DFT results

With PET-OMat-S (machine-learned potential), we obtain for CaNdO₅V₂ (space group P4/mmm) a shear modulus (Hill average) of 38.52 GPa, a Young's modulus (Hill average) of 105.1 GPa, an elastic constant C11 of 208.1 GPa, an elastic constant C12 of 168.9 GPa, an elastic constant C13 of 72.58 GPa and an elastic constant C33 of 165.0 GPa. In experiments on Co (Im-3m), the ordered moment is 1.7 μB (film, for Co). With BLYP, we obtain for bcc Co a density of states within about 0.2 eV of the Fermi level of 1.597 states/eV per atom, a mean Fermi velocity of 3.047 10⁵ m/s, a spin polarisation near the Fermi level of -82.08 % and a largest spin moment on one atom of 1.848 μB. Calculations on Li3Zn4VO8 (space group C2/m) with PBE+U yield a lattice constant a of 10.22 Å, a lattice constant b of 6.102 Å, a lattice constant c of 6.095 Å and a β of the conventional cell of 125.4 °. With PBE+D3(BJ), we obtain for GeO₈SiSn₂ (space group Pm) an electron effective mass of 0.21 electron masses. Calculations on BaBi₂Re (space group I-4m2) with PBE yield a density of 9.983 g/cm³, a mean distance to the nearest neighbour of 3.067 Å, a lattice constant a of 4.453 Å, a lattice constant c of 24.88 Å and a mean distance from the Re site to its 4 nearest neighbours of 2.792 Å. With PBE, we obtain for Al2PAs (space group R3m) (+3% uniaxial strain along [0001]) a mean transverse strain of -0.549 %. With MACE-MPA-0 (machine-learned potential), we obtain for Pb2SeTe (space group P4/mmm) a volume of 33.0 Å³ per atom. With PBE, we obtain for a nanosheet of Hf₂S₈TiZr a hole mass (harmonic mean over directions) of 0.234 m_e. With PBE, we obtain for Ga5AlAs6 (space group C222) (-1% biaxial strain in the (001) plane) a lattice constant a of 5.706 Å, a lattice constant b of 17.11 Å, a lattice constant c of 5.814 Å, a density of 4.828 g/cm³, a mean distance to the nearest neighbour of 2.482 Å and a shortest distance from Al to its first shell of neighbours of 2.475 Å. Calculations on MoNbScV (space group Pm) (uniaxially strained by +2.25% along [100], zero transverse strain) with PBE yield a computed band gap of 0.00 eV. With HSE06@PBE, we obtain for Cl₄Zr (space group P2/c) ((010) biaxial strain, ε∥ = +1.5%, ε⊥ = 0) a computed band gap of 5.22 eV. With LDA, we obtain for 4H-CSi ((0001) biaxial strain, ε∥ = +1.5%, ε⊥ = 0) an energy relative to the unstrained cell of 7.866 meV/atom and a mean in-plane stress, positive in tension of 8.926 GPa. With r2SCAN, we obtain for AuI₄In (space group R-3m) a density of states within about 0.4 eV of the Fermi level of 0.779 states/eV per atom. With LAK, we obtain for AuInO₂ (space group P3m1) a density of states within about 0.2 eV of the Fermi level of 0.372 states/eV per atom and a mean Fermi velocity of 2.642 10⁵ m/s. Calculations on a nanosheet of BN (biaxial strain ε∥ = +2%) with PET-MAD-S 1.6 (machine-learned potential) yield an energy relative to the unstrained cell of 20.39 meV/atom and a mean in-plane stress, positive in tension of 5.764 N/m. Calculations on α-Ti (space group P63/mmc) (+2.4% biaxial strain in the (0001) plane) with PBEsol yield a strain normal to the (0001) plane of -1.903 %.